MACE-MPA-0 (machine-learned potential) run on Na3H6AsO7 in R3 (remark: without LO-TO splitting) finished: highest phonon wavenumber at q = 0 (without LO–TO splitting) = 3155 1/cm
DFT (PBE) run on hcp Ni in P63/mmc (remark: without LO-TO splitting) finished: highest phonon wavenumber at q = 0 (without LO–TO splitting) = 284 1/cm
MACE-MPA-0 (machine-learned potential) run on SnIn2CdO6 in #187 (remark: without LO-TO splitting) finished: highest phonon wavenumber at q = 0 (without LO–TO splitting) = 600 1/cm
rigid-ion Morse (force field) run on ordered Sn0.5Si0.5O2 in #51 (remark: without LO-TO splitting) finished: highest phonon wavenumber at q = 0 (without LO–TO splitting) = 1031 1/cm
MACE-MPA-0+D3(BJ) (machine-learned potential) run on ScLaO3 in #156 (remark: without LO-TO splitting) finished: highest phonon wavenumber at q = 0 (without LO–TO splitting) = 566 1/cm
DFT-LDA run on C, 2D slab, +3% uniaxial strain along the shortest lattice vector (remark: without LO-TO splitting) finished: highest phonon wavenumber at q = 0 (without LO–TO splitting) = 1548 1/cm
MACE-MPA-0 (machine-learned potential) run on Al2ScLaO6 in #164 (remark: without LO-TO splitting) finished: highest phonon wavenumber at q = 0 (without LO–TO splitting) = 786 1/cm
DFT (PBE) run on ZnSe (remark: without LO-TO splitting) finished: highest phonon wavenumber at q = 0 (without LO–TO splitting) = 195 1/cm; vs experiment: highest zone-centre phonon = 205 cm⁻¹ (zinc blende, powder, 300 K, Raman scattering)
PET-MAD-S 1.6 (machine-learned potential) run on Nb4Ta4As3P5 in #6 (remark: without LO-TO splitting) finished: highest phonon wavenumber at q = 0 (without LO–TO splitting) = 392 1/cm
rev-vdW-DF2 run on Al2BaTe4 in #97 (remark: without LO-TO splitting) finished: highest phonon wavenumber at q = 0 (without LO–TO splitting) = 345 1/cm
PET-MAD-S 1.6 (machine-learned potential) run on Al2InSc2N5 in #166 (remark: without LO-TO splitting) finished: highest phonon wavenumber at q = 0 (without LO–TO splitting) = 729 1/cm
PET-OMat-S (machine-learned potential) run on ordered Ge0.375Si0.625 in #25, under biaxial strain of +1% in the (001) plane (remark: without LO-TO splitting) finished: highest phonon wavenumber at q = 0 (without LO–TO splitting) = 472 1/cm
MACE-MPA-0 (machine-learned potential) run on KBiHf2O6 in Pmm2 (remark: without LO-TO splitting) finished: highest phonon wavenumber at q = 0 (without LO–TO splitting) = 733 1/cm
PET-MAD-S 1.6+D3(BJ) (machine-learned potential) run on BiCuSbCl in #156 (remark: without LO-TO splitting) finished: highest phonon wavenumber at q = 0 (without LO–TO splitting) = 199 1/cm
r2SCAN meta-GGA run on tetragonal TiSrO3 in #140 (remark: without LO-TO splitting) finished: highest phonon wavenumber at q = 0 (without LO–TO splitting) = 835 1/cm; vs experiment: TiSrO3 (cubic perovskite, Pm-3m): highest zone-centre phonon = 544 cm⁻¹ (single crystal, 300 K, infrared ellipsometry)
PET-OMat-S (machine-learned potential) run on MoNbV2O8 in #65 (remark: doubtful: it relaxed to a cell whose proportions differ from the given one's by over 8%; without LO-TO splitting) finished: highest phonon wavenumber at q = 0 (without LO–TO splitting) = 719 1/cm
DFT (PBEsol) run on GeSi3O8 in Cmmm, +0.5% biaxial strain in the (001) plane (remark: without LO-TO splitting) finished: highest phonon wavenumber at q = 0 (without LO–TO splitting) = 890 1/cm
DFT-LDA run on zinc-blende BP in #216 (remark: without LO-TO splitting) finished: highest phonon wavenumber at q = 0 (without LO–TO splitting) = 820 1/cm; vs experiment: highest zone-centre phonon = 794 cm⁻¹ (zinc blende, 300 K, Raman scattering)
DFT (PBE) run on ordered Ta0.5Nb0.5N in #187 (remark: without LO-TO splitting) finished: highest phonon wavenumber at q = 0 (without LO–TO splitting) = 595 1/cm
DFT (PBEsol) run on ZrHfSr2O6 in #123, keeping the Ba2HfZrO6 lattice (remark: without LO-TO splitting) finished: highest phonon wavenumber at q = 0 (without LO–TO splitting) = 746 1/cm
PET-MAD-S 1.6+D3(BJ) (machine-learned potential) run on Al2InAs3 in #119 (remark: without LO-TO splitting) finished: highest phonon wavenumber at q = 0 (without LO–TO splitting) = 381 1/cm
DFT (PBEsol) run on B2 CoGa in Pm-3m, +3% biaxial strain in the (110) plane (remark: without LO-TO splitting) finished: highest phonon wavenumber at q = 0 (without LO–TO splitting) = 254 1/cm
DFT (PBEsol) run on CoVSi in #216, ε_biax = +3% in the (001) plane, all other strains zero (remark: without LO-TO splitting) finished: highest phonon wavenumber at q = 0 (without LO–TO splitting) = 350 1/cm
DFT-LDA run on ZnTe (remark: without LO-TO splitting) finished: highest phonon wavenumber at q = 0 (without LO–TO splitting) = 194 1/cm; vs experiment: highest zone-centre phonon = 177 cm⁻¹ (zinc blende, single crystal, 300 K, off-resonance Raman)